DFT (LDA) run on iron phosphorus trisulfide (C2/m) (remark: doubtful: the moment doesn't fit the electron count, so bands are partly filled on this k-mesh) finished: maximum site-projected spin moment = 2.865 Bohr magnetons [measured: ordered moment 4.52 μB (monoclinic layered, single crystal, for Fe, 2 K, single-crystal neutron diffraction)]
rev-vdW-DF2 run on NiSnO2Cl2 (Pmm2) finished: maximum site-projected spin moment = 1.503 Bohr magnetons
LDA+U run on magnesium oxide, (001) film, thickness ~8 Å, Ni replacing the outermost Mg atoms finished: maximum site-projected spin moment = 1.774 Bohr magnetons
DFT-PBE run on manganese sulfide (R-3m) finished: maximum site-projected spin moment = 4.038 Bohr magnetons [measured: MnS (α, Fm-3m): ordered moment 5 μB (for Mn, low temperature, neutron diffraction)]
PBE+rVV10L run on PbSnSTe (R3m), neutral Te vacancy, cell size N_atoms = 28 finished: maximum site-projected spin moment = 0.000 Bohr magnetons
DFT-r2SCAN run on trirutile cobalt tantalate finished: maximum site-projected spin moment = 2.688 Bohr magnetons
SCAN run on inverse Heusler Mn2CoAl finished: maximum site-projected spin moment = 3.462 Bohr magnetons
RPBE+U run on shandite Co3Sn2S2 (remark: doubtful: the moment doesn't fit the electron count, so bands are partly filled on this k-mesh) finished: maximum site-projected spin moment = 1.320 Bohr magnetons [measured: ordered moment 0.269 μB (rhombohedral shandite-type kagome, for Co, 2 K, neutron powder diffraction)]
DFT (LDA) run on CdMnZnTe3 (Imm2), (010) surface, 8.8 Å film finished: maximum site-projected spin moment = 4.650 Bohr magnetons
DFT-PBE run on CdMnBr2Cl2, sheet finished: maximum site-projected spin moment = 4.330 Bohr magnetons
DFT-PBEsol run on GeSi2N4 (P21/m), neutral N interstitial, 28-atom cell (remark: doubtful) finished: maximum site-projected spin moment = 0.292 Bohr magnetons